According to DFT (r2SCAN), CdPbSe3Sn (space group No. 156) (with the lattice vectors of PbCdSnS3) (remark: without LO-TO splitting) has a highest Γ-point phonon frequency of 185 cm-1. At the DFT (r2SCAN) level, Ag2La3Ni (space group No. 123) (with the lattice vectors of Y3NiAg2) (remark: without LO-TO splitting) shows a highest Γ-point phonon frequency of 142 cm-1. At the PBEsol0+SOC level, Cd2CsP2Rb (space group No. 99) ((001)-plane biaxial strain: +0.8%) (remark: without LO-TO splitting) shows a highest Γ-point phonon frequency of 255 cm-1. According to PET-OMat-S (machine-learned potential), Co5IrNi3 (space group P31m) (remark: without LO-TO splitting) has a highest Γ-point phonon frequency of 265 cm-1. At the DFT (r2SCAN) level, B1 InN (+6.75% [110]/[001] shear strain) (remark: without LO-TO splitting) shows a highest Γ-point phonon frequency of 282 cm-1. When InN (F-43m) is measured, the highest zone-centre phonon is 457 cm⁻¹ (film, Raman scattering). According to MACE-MPA-0 (machine-learned potential), Ni3Zn (space group P4/mmm) (remark: without LO-TO splitting) has a highest Γ-point phonon frequency of 259 cm-1. At the MACE-MPA-0+D3(BJ) (machine-learned potential) level, cubic CaO3Si perovskite (+1% [001] uniaxial strain) (remark: without LO-TO splitting) shows a highest Γ-point phonon frequency of 744 cm-1. At the hybrid DFT (HSE06) level, Ni2W (space group No. 71) ((001)-plane biaxial strain: +2%, cell clamped out of plane) (remark: without LO-TO splitting) shows a highest Γ-point phonon frequency of 261 cm-1.